Simulation summary

formula, space group, system, method, remark, result, experiment
stibnite Sb2S3, Pnma, -, rev-vdW-DF2, doubtful: it includes the strain energy of another functional's geometry, E_form -0.39 eV atom⁻¹, "formation enthalpy = -36 kcal/mol, or -0.312 eV/atom (298 K)"
In2GaAs2P, Cm, -, r2SCAN, without LO-TO splitting, highest phonon wavenumber at q = 0 (without LO–TO splitting) 343 cm^-1, -
Ba2C2Te, C2/m, -, HSE06, -, bulk modulus B 34 GPa, -
BaZrAg, P4/nmm, -, r2SCAN, -, E_form 0.13 eV atom⁻¹, -
Sc₂InN₃, #164, -, PET-OMat-S (machine-learned potential), -, "average κL at 300 K 9.924 W/(m·K); in-plane (⊥ c) lattice thermal conductivity at 300 K 11.16 W/(m·K); c-axis phonon thermal conductivity κph at T = 300 K 7.444 W/(m·K); κl,avg (300 K, no isotope scattering) 9.931 W/(m·K)", -
BTaO₄, #216, -, MS0, -, E_form -2.70 eV atom⁻¹, -
Zr₄TeSe₇, #156, -, HSE06+D3(BJ), doubtful: it includes the strain energy of another functional's geometry, E_form -1.47 eV atom⁻¹, -
SiGe₃N₄O₂, #1, -, SevenNet-0 (machine-learned potential), -, E_form -0.87 eV atom⁻¹, -
Mg₂PdAg, #225, -, PBEsol, -, average volume per atom 16.6 Å³/atom, -
Ni₂CuIn, #139, -, PET-OMat-S (machine-learned potential), -, G_Hill 56.42 GPa; VRH Young's modulus 149.6 GPa; elastic constant C11 205.4 GPa; elastic constant C12 99.66 GPa; elastic constant C13 124.3 GPa; elastic constant C33 181.6 GPa, -
TaWNb8, P-1, -, HSE06, -, "near-Fermi-level density of states (DOS, window half-width ≈ 0.4 eV) 0.987 states/eV per atom; highest phonon frequency at q = 0 for the cell used in the calculation 209.5 cm^-1", -
Ca4NPTe, Cmcm, on the lattice of Ca4NAsTe, PBEsol, -, calculated electronic band gap 0.67 eV, -
InGaAlAs₃, #156, +3% uniaxial strain along [0001], r2SCAN, -, strain-induced change in total energy 8.410 meV/atom; uniaxial stress (tension positive) 3.676 GPa, -
Mg₂Hg₂SSe₃, #156, -, r2SCAN, -, E_form -0.86 eV atom⁻¹, -
CuAgGa₄As₂S₄, #21, -, r2SCAN+D4+SOC, -, average volume per atom 20.7 Å³/atom, -
Ba₄SbAs, #123, -, AM05, -, "near-Fermi-level density of states (DOS, window half-width ≈ 0.2 eV) 0.929 states/eV per atom", -
RbScTe₂, #166, "+1% uniaxial strain along [1-100], other dimensions held", HSE06, -, calculated direct band gap 2.251 eV, -
Zr₂Co₂Ag, #71, on the lattice of Zr2Co2Cu, r2SCAN, -, mean nearest-neighbour distance 2.402 Å; avg. NN distance at the Ag site (4 neighbors) 2.498 Å, -
wurtzite SiGe, #186, at 1 GPa, PET-MAD-S 1.6 (machine-learned potential), without LO-TO splitting, highest phonon wavenumber at q = 0 (without LO–TO splitting) 419 cm^-1, "Si0.5Ge0.5 (diamond-type random alloy, Fd-3m): highest zone-centre phonon = 490 cm⁻¹ (film, 300 K, Raman scattering)"
Tm₂In, #194, -, PBEsol, -, a 5.299 Å; c-axis length 6.746 Å; calculated density 9.166 g/cm³; mean nearest-neighbour distance 3.164 Å; d_min(In–first shell) 3.059 Å; longest In–X distance (X = first-shell neighbor) 3.493 Å, "a = 5.274, c = 6.621 Å (powder)"
TaIrCu₂, #139, -, HLE17, -, calculated electronic band gap 0.00 eV, -
Nb₃AsP₂, #187, -, PET-OMat-S (machine-learned potential), -, elastic constant C44 168.5 GPa; Poisson's ratio (Voigt–Reuss–Hill average) 0.242; longitudinal wave speed cL in a polycrystal 6.853 km s⁻¹; vt (polycrystal) 3.998 km s⁻¹; elastic Debye temperature θD 516.3 K, -
MgHfRuPt, #216, -, r2SCAN, -, calculated density 12.81 g/cm³; mean nearest-neighbour distance 2.759 Å; a 6.372 Å; avg. NN distance at the Pt site (8 neighbors) 2.759 Å, -
TaNbW₂Mo₈, #2, "+2.4% biaxial strain in the (100) plane, other dimensions held", PBEsol, -, lowest Γ-point phonon frequency excluding acoustic modes (imaginary reported as negative) 113.8 cm^-1, -
CuY₂ScN, #123, -, r2SCAN, -, E_form -0.85 eV atom⁻¹, -
Mg₂ZnAsClI₂, #6, -, LDA, doubtful: the cell and its end members may not have kept one structure, enthalpy of mixing ΔH_mix from the Pm end members Zn₃AsClI₂ and Mg₃AsClI₂ -24.49 meV/atom, -
LaTi₂AlC, #123, -, PET-MAD-S 1.6 (machine-learned potential), -, average volume per atom 19.1 Å³/atom, -
Y₄Se₃STe₂, #5, -, TASK, -, calculated electronic band gap 2.67 eV, -
HfPb₂O₆, #162, -, PBEsol, doubtful, mean electronic dielectric constant ε∞ 6.471; long-wavelength index of refraction (isotropic average) 2.544, -
CsCl-type cobalt monosilicide, -, -0.5% uniaxial strain along [001], HSE06, -, "near-Fermi-level density of states (DOS, window half-width ≈ 0.2 eV) 0.099 states/eV per atom; spin polarisation near the Fermi level 48.22 %; largest local spin magnetic moment μ_spin 1.078 μB; strain-induced change in total energy 0.117 meV/atom; uniaxial stress (tension positive) -0.923 GPa", -
As₂S₂Se, #166, -, r2SCAN+D3(BJ), -, lowest Γ-point phonon frequency excluding acoustic modes (imaginary reported as negative) -83.35 cm^-1, -
In₅GaSe₃S₃, #156, +2.25% biaxial strain in the (0001) plane, rVV10, -, strain-induced change in total energy 6.704 meV/atom; average in-plane stress (tensile positive) 1.640 GPa, -